First-principles data

- tetragonal Ti₃Ru₂ [P4/mmm, No. 123]: MACE-MPA-0 (machine-learned potential) bulk modulus K 194 GPa
- trigonal In₃AlAsSb₃ [P3m1, No. 156], Zn dopant on an Al site, on 1 of 4 sublattice sites: PBEsol substitution energy 0.3 eV
- monoclinic LiInSi₂O₆ [C2/c, No. 15], (001) slab, 5.1 Å thick layer: PBEsol ionization energy 6.1 eV
- monoclinic Cs₃Y₃Zn₃BiSe₈ [Cm, No. 8], middle dopant–dopant configuration: HSE06 computed largest energy gap near the Fermi level 1.871 eV, computed ε(lowest unoccupied) − ε(highest occupied) 0.042 eV
- RuAl2 [Fddd], Mo substituting for Ru, 1 in 8: PET-OMat-S+D3(BJ) (machine-learned potential) substitution energy 1.6 eV
- rhombohedral Ta₅W₃ [R32, No. 155]: PET-MAD-S 1.6 (machine-learned potential) cell volume per atom 18 Å^3/atom
- tetragonal U₂BiN₂ [I4/mmm, No. 139]: PET-OMat-S (machine-learned potential) cell volume per atom 19 Å^3/atom; vs experiment: volume 19.37 Å³/atom (diffraction)
- tetragonal Ag₂CdSiTe₄ [I4̄2m, No. 121], (100) slab, 9.4 Å thick layer: MS-PBEl computed band gap Eg 0.7 eV
- monoclinic LiPoO₂Br [P2₁/m, No. 11]: r²SCAN cell volume per atom 19 Å^3/atom
- Ru3Pd3Al4Ga2 [C2/m]: PBEsol computed band gap Eg 0.0 eV
- Y2CoZn [Fm-3m], Ni substituting for Co, 1 in 8: r2SCAN+rVV10 average DOS within approximately ±0.4 eV of the Fermi level 0.664 states/eV per atom
- ilmenite-type ZnSnO3 [R-3], Co substituting for Zn, 1 in 8: DD-r2SCANH computed ε(lowest unoccupied) − ε(highest occupied) 3.554 eV, total spin moment ms of the cell 3 μ_B, largest on-site spin moment 2.775 μ_B
- monoclinic MnFeSi₂ [P2₁, No. 4], neutral H in an interstitial position, calculated in a cell of 32 atoms: HSE06 average DOS within approximately ±0.4 eV of the Fermi level 0.235 states/eV per atom, spin polarization around the Fermi energy -14.31 %, total spin moment ms of the cell 33.08 μ_B, largest on-site spin moment 2.817 μ_B
- orthorhombic SrPtH₄ [Immm, No. 71]: PBEsol cell volume per atom 12 Å^3/atom
- Mg3Cd3Se4Te2 [P3m1], Bi substituting for Te (next to 4 Cd), 1 in 8: DD-r2SCANH (remark: doubtful) total spin moment ms of the cell 0.000 μ_B, largest on-site spin moment 0.000 μ_B
- tetragonal ordered Zr₀.₈Ti₀.₂C [I4/mmm, No. 139], (110) slab, 9.2 Å thick layer: HSE06 E_vac − EF 4.1 eV